Calculated properties

In experiments on CsCuBr3 (C2221), the volume is 30.98 Å³/atom (diffraction). Within MACE-MPA-0 (machine-learned potential), CsCuBr3 (P63/mmc) is found to have a volume of 33 Å³ per atom.
hexagonal SnYZn (P63/mmc) (under biaxial strain of -0.5% in the (0001) plane) was studied in MACE-MPA-0 (machine-learned potential), where its volume equals 23 Å³ per atom.
cubic Co3Ga (Fm-3m) was studied in DFT-r2SCAN, where its volume equals 11 Å³ per atom.
tetragonal As2OPb4 (I4mm) was studied in DFT (LDA), where its volume equals 25 Å³ per atom.